Simulation summary

TaRuCoAl intermetallic in Pmmm
functional: PBEsol+DMFT
maximum dynamically screened moment of a d shell in the paramagnetic state: 0.441 Bohr magnetons
maximum short-time (τ = 0) d-shell moment: 1.453 Bohr magnetons
ratio of the quasiparticle effective mass to the band mass: 1.538

Al2B4N3As3 in Amm2, on the lattice of Ga2B4N3As3
functional: r2SCAN+D3(BJ)
orientationally averaged effective hole mass (harmonic average): 0.462 mₑ

barium aluminum phosphide Ba2AlP2 in Cmc2_1
functional: PBEsol
cell volume per atom: 29.2 Å3/atom

C6H6BFO2 in P2_1/c, biaxially strained by +2% in the (010) plane
functional: HSE06+D3
remark: doubtful: two programs disagree under rVV10
orientationally averaged effective hole mass (harmonic average): 3.478 mₑ

BaF2 in P63/mmc
functional: HSE06
computed energy band gap: 8.00 eV
observed: BaF2 (Fm-3m): band gap = 10.5 eV

iron platinum nickel nitride Fe2PtNiN in P4/mmm, at a pressure of 10 GPa
functional: r²SCAN
magnetic moment: 1.30 Bohr magnetons per atom

Ga2CuPS2 in I-4m2
functional: MACE-MPA-0 (machine-learned potential)
bulk modulus B: 72 GPa

MnFe3C4 in Pmm2, on the lattice of MnFe3B4
functional: HSE06
remark: doubtful: a control may not isolate what it is meant to, or may not be quite as described
density of states within about 0.2 eV of the Fermi energy: 0.300 states/eV per atom
spin polarisation near the Fermi level: 36.54 %
largest atomic spin magnetic moment: 2.901 Bohr magnetons

PbCuLiK2O4 in Cm
functional: r²SCAN
ΔE_f: -1.29 eV/atom

Pd3NiAu2 intermetallic in P4/mmm
functional: LDA (VWN)
magnetic moment: 0.21 Bohr magnetons per atom

HfCrRuAl intermetallic in F-43m, +2.4% (111) biaxial strain, out-of-plane dimension fixed
functional: WC
remark: doubtful: the k-mesh, or the interpolation on it, may be too coarse
magnetic moment: 0.75 Bohr magnetons per atom

CSe2 in R-3c, at a pressure of 1 GPa
functional: PBEsol+D4
computed energy band gap: 1.35 eV

Y4SeTe2 in R-3m
functional: r²SCAN
D_calc: 5.624 g/cm3
mean NN distance: 3.003 angstrom
lattice parameter a: 4.099 angstrom
lattice parameter c: 42.00 angstrom
⟨d_NN⟩ (Te site, 6-fold coordination): 3.099 angstrom

Mo3Co4Sn2 in P-3m1
functional: PBEsol
D_calc: 10.05 g/cm3
mean NN distance: 2.594 angstrom
lattice parameter a: 4.262 angstrom
lattice parameter c: 7.994 angstrom
⟨d_NN⟩ (Mo site, 14-fold coordination): 2.807 angstrom

lithium nitride Li3N in P6/mmm
functional: HSE06
computed min. direct gap: 2.226 eV

Ti3VRh4 intermetallic in I4/mmm
functional: r²SCAN
remark: doubtful
ΔE_f: -0.70 eV/atom

silver aluminum sulfide AgAl2S4 in P-42m
functional: r²SCAN
density of states within about 0.2 eV of the Fermi energy: 0.607 states/eV per atom

Sc4Sb2PS in P4/mmm
functional: r2SCAN+SOC
density of states within about 0.2 eV of the Fermi energy: 0.271 states/eV per atom

lanthanum lutetium aluminum oxide LaLuAl2O6 in P4/mmm, at a pressure of 12 GPa
functional: PBEsol
cell volume per atom: 9.7 Å3/atom

lutetium copper arsenide LuCu2As2 in P-3m1
functional: MACE-MPA-0 (machine-learned potential)
shear modulus (VRH average): 34.15 GPa
Young's modulus (Voigt–Reuss–Hill average): 91.85 GPa
single-crystal elastic constant C11: 157.1 GPa
single-crystal elastic constant C12: 63.86 GPa
single-crystal elastic constant C13: 68.67 GPa
single-crystal elastic constant C33: 173.4 GPa

MnFeCoNi5 intermetallic in Amm2
functional: optB88-vdW+SOC
computed energy band gap: 0.00 eV

CaIr5 intermetallic in P6/mmm, lattice parameters set to CaCo5 values
functional: BEEF-vdW
density of states within about 0.2 eV of the Fermi energy: 1.069 states/eV per atom

Nb2Ir3Co3 intermetallic in P-6m2
functional: PET-OMat-S (machine-learned potential)
remark: without LO-TO splitting
ω_max(Γ): 232 cm⁻¹

C16H11BrO in P1
functional: mBEEF
computed energy band gap: 2.55 eV

Si5Ge4Sn in Imm2
functional: LDA
remark: doubtful: the gap is so narrow that the bands may be crossed or inverted
computed min. direct gap: 0.033 eV

Ga4InP2As3 in Imm2, under uniaxial strain of -3% in the [010] direction
functional: HSE06
longest As–X distance (X = first-shell neighbor): 2.584 angstrom
mean lateral strain ε_lat: 0.682 %

α-KrF2, at a pressure of 0.5 GPa
functional: rev-vdW-DF2
cell volume per atom: 17.9 Å3/atom

BiSO in I4/mmm
functional: LDA
ΔE_f: -1.15 eV/atom

MnGeO3 in Cmcm
functional: PBEsol
remark: not the ground state
largest atomic spin magnetic moment: 4.447 Bohr magnetons
MAE (positive for easy axis): 0.005 meV per atom
magnetocrystalline anisotropy energy per unit volume (positive values favor an easy axis): 0.090 MJ/m³
orbital magnetic moment μ_L of the most magnetic species: 0.000 Bohr magnetons
observed: MnGeO3 (orthopyroxene (enstatite type), Pbca): ordered moment = 4.27 μB (for Mn, 4.2 K, first Mn sublattice, neutron diffraction), magnetic anisotropy constant = 0.0043 MJ/m³ (K1 within the (100) plane, antiferromagnetic state)

Ti4MoWNi2 intermetallic in P4/mmm
functional: HSE06
cell volume per atom: 14.6 Å3/atom

Sr2Ni2SiGe5 in Amm2
functional: PBEsol
ΔE_f: -0.52 eV/atom

Y5ScIr3Pd3 in Imm2
functional: HSE06
density of states within about 0.4 eV of the Fermi energy: 0.403 states/eV per atom